Simulation summary

| Formula | Space group | Case | experimental value | Theory | Remark | Result |
|---|---|---|---|---|---|---|
| Ir$_2$Rh | - | (001) slab, about 11 Å thick, with Ag for the outermost Rh | - | DFT-PBEsol | - | work function 5.23 eV |
| ScAlGeSe | I-4m2 | - | - | SevenNet-0 (machine-learned potential) | - | volume 20.1 Å³/atom |
| ZrMnPt2 | I4/mmm | neutral Pt-on-Zr antisite, 32-atom cell | - | DFT (r2SCAN) | - | mean outward shift of the defect site's first shell of neighbours -0.052 Å; largest shift of a host atom 0.174 Å |
| La$_2$CrIr$_3$P$_4$ | P-4m2 | neutral $\mathrm{V_{La}}$, 30-atom cell | - | DFT (r2SCAN) | not the ground state; doubtful | net spin moment of the cell 7.728 μB |
| Sr$_6$PtBi$_2$ | P-62m | $\mathrm{Hf_{Sr}}$ (11-fold site), 1 in 18 | - | PET-MAD-S 1.6 (machine-learned potential) | - | substitution energy 2.81 eV |
| (11-20)-oriented NiSiP$_2$ surface | P3m1 | 8.6 Å film | - | hybrid DFT (HSE06) | doubtful: it includes the strain energy of another functional's geometry | surface energy 0.89 J/m2 |
| Ni$_8$In$_2$Bi | P4/mmm | - | - | r2SCAN+rVV10 | - | density of states within about 0.4 eV of the Fermi level 0.889 states/eV per atom |
| TaNbMoMn | F-43m | - | - | DFT (r2SCAN) | - | density of states within about 0.2 eV of the Fermi level 0.735 states/eV per atom; mean Fermi velocity 4.455 10⁵ m/s |
| M'-gadolinium tantalate | - | - | - | HISS | doubtful: the k-points may have missed a band edge, or a crossing of bands | calculated band gap 6.48 eV |
| (010)-oriented Cs$_2$PdSb$_2$ surface | Cmcm | 15.1 Å film | - | DFT-PBEsol | - | electron affinity 1.70 eV |
| Sc$_3$GaN | Pm-3m | neutral $\mathrm{V_{N}}$, 35-atom cell | - | DFT (r2SCAN) | - | density of states within about 0.4 eV of the Fermi level 0.564 states/eV per atom |
| Zr$_2$TiPdTe$_8$ | - | neutral $\mathrm{Ti_{Zr}}$ (site 1 of 2) in a sheet, 36-atom cell, from the pure elements | - | hybrid DFT (HSE06) | doubtful: it includes the strain energy of another functional's geometry | defect formation energy 0.80 eV |
| ordered Sr$_{0.8}$Ca$_{0.2}$S | I4/mmm | - | - | HISS | - | calculated smallest direct gap 3.940 eV; hole mass (harmonic mean over directions) 0.548 m_e |
| Ta6Nb6PdPt3 | R3 | - | - | DFT (r2SCAN) | - | volume 17.3 Å³/atom |
| (110)-oriented Zr$_4$FeGa surface | P4/mcc | 9.1 Å film | - | r2SCAN+rVV10 | - | surface energy 1.76 J/m2 |
| ScPd5Si | P4/mmm | Ni substituting for Si, 1 in 4 | - | BEEF-vdW | - | density of states within about 0.4 eV of the Fermi level 0.516 states/eV per atom; spin polarisation near the Fermi level -14.93 %; net spin moment of the cell 0.845 μB; largest spin moment on one atom 0.599 μB |
| monoclinic Y2O3 | C2/m | - | Y2O3 (Ia-3): band gap = 5.6 eV (approximate value) | DD-r2SCANH | - | calculated widest gap near the Fermi level 6.523 eV; calculated gap between filled and empty levels 6.523 eV |
| Ni$_4$ZnAl | C2/m | - | - | DFT (r2SCAN) | - | shortest distance between two atoms 2.469 Å |
| Sc10Ag8TlCd | I4/mmm | - | - | vdW-DF2 | - | energy of formation -0.26 eV/atom |
| Ta$_4$Nb$_2$Si$_2$C$_7$P | Cm | middle pair | - | DFT-PBEsol | doubtful: the cells may differ in a second way, such as a distortion that only some of them made, so their differences needn't come from the stated change | interaction energy of the pair (negative for attraction) -2.583 eV |
| NbPtS$_2$Se$_2$ | Pm | atomically thin sheet, 3 layers | - | HSE06+D3(BJ) | - | calculated band gap 0.00 eV |
| ordered In$_{0.25}$Ga$_{0.75}$N | R3m | - | In0.25Ga0.75N (alloy, P63mc): band gap = 2.55 eV (film, 105 nm, 295 K, optical transmission) | WC | - | calculated widest gap near the Fermi level 0.478 eV; calculated gap between filled and empty levels 0.478 eV |
| ZrRhZnIn | F-43m | $\mathrm{W_{Zr}}$, 1 in 8 | - | DFT (r2SCAN) | - | density of states within about 0.4 eV of the Fermi level 0.248 states/eV per atom |
| Y8CuTe4Se3 | R-3m | P substituting for Se, 1 in 6 | - | DFT (r2SCAN) | - | lattice constant a 8.374 Å; lattice constant c 21.06 Å; mean distance from the doped site to its 6 nearest neighbours 2.805 Å; change in volume per atom -0.431 % |
| W$_3$Mo$_3$Ru$_7$ | R3m | neutral $\mathrm{V_{Ru}}$ (next to 3 Mo, 5 Ru and 4 W), 52-atom cell | - | DFT (r2SCAN) | - | density of states within about 0.4 eV of the Fermi level 0.921 states/eV per atom |
| CuZn8 | I4/mmm | - | - | hybrid DFT (HSE06) | - | density of states within about 0.2 eV of the Fermi level 0.274 states/eV per atom |
| Zn2SnSiP4 | I-4 | Pb substituting for Si, 1 in 5 | - | DFT (LDA) | doubtful: it includes the strain energy of another functional's geometry | substitution energy 1.35 eV |
| (0001)-oriented CoPt$_2$Al$_4$ surface | R-3m | 13.5 Å film | - | HSEsol+SOC | doubtful | work function 4.45 eV |
| Ge8S3Se3Te2 | Cm | - | - | r2SCAN+SOC | - | calculated band gap 0.97 eV |
| La3AlS6 | R3 | - | - | DFT-PBEsol | - | bulk modulus 60 GPa |
| ordered Na$_2$AgI$_{2.5}$Cl$_{0.5}$ | C2/m | - | - | DFT-PBEsol | - | density 4.579 g/cm³; mean distance to the nearest neighbour 2.871 Å; lattice constant a 7.697 Å; lattice constant b 12.91 Å; lattice constant c 7.704 Å; β of the conventional cell 112.1 ° |
| fluorite plutonium(IV) oxide | - | $\mathrm{N_{O}}$, 1 in 16 | - | DFT-PBEsol | - | lattice constant a 5.303 Å; mean distance from the doped site to its 4 nearest neighbours 2.265 Å; change in volume per atom -0.679 % |